First-principles data

Li7O2 (P-3m1) was studied in r²SCAN, where its formation energy equals -1.22 eV/atom.

HfSiF₈ (Pnma, no. 62) was studied in r2SCAN+rVV10, where its formation energy equals -3.69 eV/atom.

Within r²SCAN, Co3Pd3C (P31m) is found to have a formation energy of 0.28 eV/atom.

Within r2SCAN+U, LiMn₂O₄ (lithium manganese oxide) (P2₁3, no. 198) is found to have a formation energy of -2.07 eV/atom. In the lab, LiMn2O4 (Fd-3m) shows a formation enthalpy of -1381 kJ/mol (298 K).

Within r2SCAN+rVV10, GeBPO₅ (P2₁/c, no. 14) is found to have a formation energy of -2.19 eV/atom.

Within r2SCAN+U, MnFeBO₄ (Pnma, no. 62) is found to have a formation energy of -2.14 eV/atom.

Mn₄N₃ (manganese nitride) (C2/m, no. 12) was studied in r²SCAN, where its formation energy equals -0.58 eV/atom.

KCd4BiAs4 (P2/m) was studied in r2SCAN+rVV10, where its formation energy equals -0.24 eV/atom.

CoWO₃(BO₃) (P-3, no. 147) was studied in r2SCAN+U, where its formation energy equals -1.95 eV/atom.

Within r²SCAN, InRhTiO5 (Cc) is found to have a formation energy of -2.06 eV/atom.

Within r²SCAN, HfMo₃O₆ (hafnium molybdenum oxide) (P-1, no. 2) is found to have a formation energy of -2.27 eV/atom.

Within r²SCAN, Zr3O (Cccm) is found to have a formation energy of -1.51 eV/atom.

Within r²SCAN, Rb3AgO (P63/mmc) is found to have a formation energy of -0.59 eV/atom.

Pb2Cu2O7 (Fd-3m) was studied in r2SCAN+U, where its formation energy equals -0.69 eV/atom.

intermetallic BaHf₅Sn₃ (C2/m, no. 12) was studied in r²SCAN, where its formation energy equals -0.36 eV/atom.

Within HSE06, BaGe₂ (barium germanide) (P4₃32, no. 212) is found to have a formation energy of -0.53 eV/atom.

Ac4NiMn3O12 (C2/m) was studied in r2SCAN+U, where its formation energy equals -2.93 eV/atom.

KRuO₃ (potassium ruthenium oxide) (R-3, no. 148) was studied in r²SCAN, where its formation energy equals -1.40 eV/atom.

Within r²SCAN, intermetallic Y₂Fe₂Al (Immm, no. 71) is found to have a formation energy of -0.10 eV/atom.

Within HSEsol, double perovskite Cs₂BiCuCl₆ (Fm-3m, no. 225) is found to have a formation energy of -1.46 eV/atom.

BaZrP₂ (barium zirconium phosphide) (P4/nmm, no. 129) was studied in r²SCAN, where its formation energy equals -1.35 eV/atom.

Mn₂FeB₂ (manganese iron boride) (P4/mbm, no. 127) was studied in r²SCAN, where its formation energy equals -0.34 eV/atom.

Within r²SCAN, V5Si3 (I4/mcm) is found to have a formation energy of -0.62 eV/atom. In experiments on V5Si3 (I4/mcm), the formation enthalpy is -395 kJ/mol.

Bi2SiS5 (C2/c) was studied in r2SCAN+rVV10, where its formation energy equals -0.52 eV/atom.

PtP₂ (platinum phosphide) (R-3m, no. 166) was studied in r2SCAN+rVV10, where its formation energy equals -0.51 eV/atom.

Within r²SCAN, SrTaCu₂As₃ (strontium tantalum copper arsenide) (Pnma, no. 62) is found to have a formation energy of -0.54 eV/atom.

Within r²SCAN, intermetallic LaHfFe₂ (P2₁/m, no. 11) is found to have a formation energy of -0.10 eV/atom.

Within r²SCAN, Co4Mn4Si7PN16 (P1) is found to have a formation energy of -0.80 eV/atom.

Within r²SCAN, ZrNbWN₅ (zirconium niobium tungsten nitride) (P-1, no. 2) is found to have a formation energy of -0.98 eV/atom.

Within r²SCAN, FeCoP (iron cobalt phosphide) (F-43m, no. 216) is found to have a formation energy of -0.26 eV/atom.

Within r²SCAN, SrNiF6 (P2/c) (no spin) is found to have a formation energy of -2.72 eV/atom.

Within r2SCAN+rVV10, LaPtPO (C2/m, no. 12) is found to have a formation energy of -2.14 eV/atom.